DFT results

* B1 scandium arsenide: PW91 density of states at the Fermi level 0.132 states/eV per atom
* cubic perovskite BTO, biaxial ε_∥ = +0.8%, (001) plane: PBEsol volume 13 Å³/atom [experiment: unstrained BaTiO3 (Pm-3m): volume = 12.86 Å³/atom (diffraction)]
* CuIr₂ in No. 140: PBE density of states within about 0.2 eV of the Fermi level 1.472 states/eV per atom
* CaO₆PbTi₂ in No. 63: revPBE volume 12 Å³/atom
* AgCu₃O₂ in No. 166: PBEsol (remark: doubtful) electron effective mass 0.80 m_e
* MgZn2S3 in P3m1: LDA lowest optical phonon at the zone centre (negative if imaginary) 58.27 cm⁻¹
* β-silicon nitride in No. 176, initially P63/m: PBE formation energy -1.1 eV/atom [experiment: formation enthalpy = -828 kJ/mol, or -1.226 eV/atom (powder, 298.15 K, fluorine combustion calorimetry)]
* GeO₈SnTi₂ in No. 143: r²SCAN lattice constant a 5.700 Å, lattice constant c 9.701 Å, density 2.525 g/cm³, mean distance to the nearest neighbour 1.785 Å, shortest distance from O to its first shell of neighbours 1.724 Å, longest distance from O to its first shell of neighbours 1.936 Å
* Pb2HfSnO6 in I4mm: PBEsol density 9.646 g/cm³, mean distance to the nearest neighbour 2.137 Å, lattice constant a 5.799 Å, lattice constant c 8.268 Å, mean distance from the Sn site to its 6 nearest neighbours 2.054 Å
* ordered Ga₀.₅Al₀.₅Ni in No. 225: r²SCAN theoretical band gap 0.0 eV
* cubic calcium titanate in No. 221, under an applied pressure of 16 GPa: LDA volume 10 Å³/atom [experiment: CaTiO3 (Pnma) at ambient pressure: volume = 11.18 Å³/atom (diffraction)]
* sphalerite (zinc sulphide): r2SCAN+D4 (remark: without LO-TO splitting) highest zone-center phonon 276 cm-1 [experiment: highest zone-centre phonon = 278 cm⁻¹ (at 16 K, by Raman scattering)]
* ordered Si₀.₆₂₅Ge₀.₃₇₅ in No. 215, -0.75% [110] uniaxial strain: Tersoff (force field) lowest optical phonon at the zone centre (negative if imaginary) 177.3 cm⁻¹
* FeMnPdPt in No. 65: MACE-MPA-0 (machine-learned potential) lowest optical phonon at the zone centre (negative if imaginary) 73.13 cm⁻¹
* CSiTaW in No. 160, biaxial ε_∥ = -1%, (0001) plane: PBE density of states within about 0.2 eV of the Fermi level 0.721 states/eV per atom, mean Fermi velocity 4.183 10⁵ m/s, energy relative to the unstrained cell 2.109 meV/atom, mean in-plane stress, positive in tension -2.052 GPa
* 2H-copper scandium oxide: LDA elastic constant C33 425.6 GPa, elastic constant C44 18.47 GPa, Poisson's ratio (Hill average) 0.366
* cubic perovskite cesium cadmium fluoride in No. 221, biaxial ε_∥ = -1.6%, (001) plane: PW91 theoretical band gap 3.4 eV
* CeScSi-type GdGeTi, biaxial ε_∥ = -3%, (001) plane: PET-OMat-S (machine-learned potential) energy relative to the unstrained cell 15.99 meV/atom, mean in-plane stress, positive in tension -4.024 GPa
* HfZr3O8 in Pmm2, +2.4% biaxial strain in the (100) plane, other dimensions held: r²SCAN theoretical smallest direct gap 4.686 eV
* Nb₃O₈W in No. 10: r²SCAN formation energy -2.6 eV/atom
* BaSrHf2O6 in P4/mmm, -2.4% uniaxial strain along [001]: PBEsol lattice constant a 4.144 Å, lattice constant c 8.051 Å, density 8.143 g/cm³, mean distance to the nearest neighbour 2.207 Å, shortest distance from Hf to its first shell of neighbours 1.990 Å, longest distance from Hf to its first shell of neighbours 2.072 Å
* MoSe₄Zr in No. 187, under biaxial strain of +2% in the (0001) plane, other dimensions fixed: GFN1-xTB (tight binding) (remark: doubtful: it relaxed to a cell whose proportions differ from the given one's by over 8%) theoretical band gap 0.0 eV
* Hg₂S₃SeZn₂ in No. 156: r²SCAN (remark: doubtful: it includes the strain energy of another functional's geometry) formation energy -0.6 eV/atom
* KMg₇ in No. 187: LDA volume 25 Å³/atom
* Fe₂Mn in No. 69: PET-OMat-S (machine-learned potential) shear modulus (Hill average) 78.52 GPa, Young's modulus (Hill average) 204.0 GPa, Poisson's ratio (Hill average) 0.299, longitudinal speed of sound in a polycrystal 5.772 km/s, transverse speed of sound in a polycrystal 3.092 km/s, elastic Debye temperature 459.1 K
* h-boron nitride, biaxial ε_∥ = +1%, (0001) plane: rev-vdW-DF2 lattice constant a 2.535 Å, lattice constant c 6.559 Å, density 2.258 g/cm³, mean distance to the nearest neighbour 1.464 Å, shortest distance from B to its first shell of neighbours 1.464 Å, longest distance from B to its first shell of neighbours 1.464 Å [experiment: unstrained BN (hexagonal (h-BN), P63/mmc): a = 2.504, c = 6.66 Å; unstrained BN (hexagonal, P63/mmc): density = 2.3 g/cm³ (theoretical full density)]
* MnNi₄ in No. 139: PBE volume 11 Å³/atom
* half-Heusler titanium cobalt antimonide, biaxial ε_∥ = -3%, (111) plane: PBEsol static dielectric constant 29
* YGe2 in P6/mmm: r²SCAN theoretical band gap 0.0 eV [experiment: YGe2 (Cc (tetragonal), I41/amd): band gap = 0 eV (a metal, no gap)]
* scandium aluminate in No. 161, under uniaxial strain of +2% in the [11̄00] direction, other dimensions fixed: rigid-ion Morse (force field) energy relative to the unstrained cell 4.828 meV/atom, uniaxial stress, positive in tension 7.569 GPa
* Al₄C₂Sn in No. 160: LDA volume 15 Å³/atom
* MoNRu in No. 129, cell parameters taken from TaMoN: PBEsol density of states within about 0.2 eV of the Fermi level 0.906 states/eV per atom, Drude plasma energy (mean over directions) 4.397 eV, Drude plasma energy (in the basal plane) 5.080 eV, Drude plasma energy (along c) 2.527 eV, resistivity times mean free path, ρλ (mean over directions) 9.406 10⁻¹⁶ Ω m², resistivity times mean free path, ρλ (in the basal plane) 7.259 10⁻¹⁶ Ω m²